AgSr2(100) surface in Pnma, no. 62, 8.8 Å film / rev-vdW-DF2 / DOS within ~0.2 eV of EF: 0.751 states/eV per atom
Hf3Si2 in P4/mbm, no. 127 / r²SCAN / unit cell dimension a: 7.005 Å / cell length c: 3.655 Å [expt.: a = 6.982 Å (powder, Debye-Scherrer X-ray diffraction)]
Au4VHf in P4/mmm, no. 123 / PET-OMat-S (machine-learned potential) (remark: without LO-TO splitting) / highest Γ-point phonon frequency: 200 1/cm
Pt2Rh3Ru2 in C2/m, no. 12 / vdW-DF-cx / formation energy from the elements: 0.00 eV per atom
Nb5Ba2O9 in P4/mmm, no. 123, Rb_Ba, 1 in 4 / mBEEF / DOS within ~0.4 eV of EF: 0.183 states/eV per atom
PbSnSr2H12 in R-3, no. 148 / PBEsol / average volume per atom: 11.1 Å³ per atom
PtY2Si(001) surface in P2_1/m, no. 11, 21.9 Å film / PBEsol / DOS within ~0.2 eV of EF: 0.474 states/eV per atom
Cs2AgPbCl6 in I4/m, neutral Ag-on-Pb antisite, 40-atom cell, from the pure elements / HSE06 (remark: doubtful: it includes the strain energy of another functional's geometry) / formation energy E_f: 2.66 eV
ordered CsBr0.6I0.4 in C2/m, no. 12, S_I, 1 in 6 / MS-PBEl / M_tot per cell: 0.999 Bohr magnetons / highest spin magnetic moment among all atomic sites: 0.513 Bohr magnetons
Mg2BaS3 in Immm, no. 71, Te_S (6-fold site), 1 in 27 / HSE06 / computed largest eigenvalue gap in the neighborhood of the Fermi level: 2.751 eV / computed E_LUMO − E_HOMO: 2.751 eV
ScAuSn in P63mc, (10-10) surface, 7.8 Å film / PBEsol / computed bandgap: 0.00 eV
Mn4WV3 in Pmmm, no. 47 / r²SCAN / DOS within ~0.4 eV of EF: 0.581 states/eV per atom
Pt3Nb2 in C2/m, no. 12, Fe_Pt (next to 8 Nb and 4 Pt), 1 in 21 / HSE06 / DOS within ~0.4 eV of EF: 0.497 states/eV per atom
PtMo12Ge3 in Pmmm, no. 47, Ga_Ge (site 2 of 2), 1 in 6 / PBEsol / DOS within ~0.4 eV of EF: 0.531 states/eV per atom
PdRh2La2(101) surface in P4/mbm, no. 127, 5.1 Å film / optB88-vdW / DOS within ~0.2 eV of EF: 0.575 states/eV per atom
Hf8C2N3 in C2/m / r²SCAN / average volume per atom: 14.6 Å³ per atom
CaLa2CSn in P4/mmm, no. 123 / r²SCAN+SOC / DOS within ~0.4 eV of EF: 0.280 states/eV per atom
ordered MgHf0.5Zr1.5N3(010) surface in C2/m, no. 12, 4.8 Å film / PBEsol / surface energy: 2.61 J/m^2
PtCaAs in P-6m2, no. 187 / r²SCAN / unit cell dimension a: 4.226 Å / cell length c: 4.148 Å
Ba4Te2PS7 in P1, far pair / PBEsol (remark: doubtful) / computed largest eigenvalue gap in the neighborhood of the Fermi level: 0.458 eV
ScBN2(11-20) surface in P3m1, no. 156, 4.6 Å film / vdW-DF-cx / electron affinity (EA): 1.76 eV
MoV2Ti(110) surface in Fm-3m, no. 225, 8.6 Å film / v2-sregTM / computed bandgap: 0.00 eV
CoIr in I4_1/amd, no. 141, Ir_Co^{0}, 36-atom cell / PBEsol / avg. 1NN radial relaxation around the defect (+ outward, − inward): 0.030 Å / maximum displacement of a host atom from its unrelaxed position: 0.042 Å
Ga3Fe4Ge in P4/mmm, no. 123 / BEEF-vdW / net magnetization: 0.19 Bohr magnetons per atom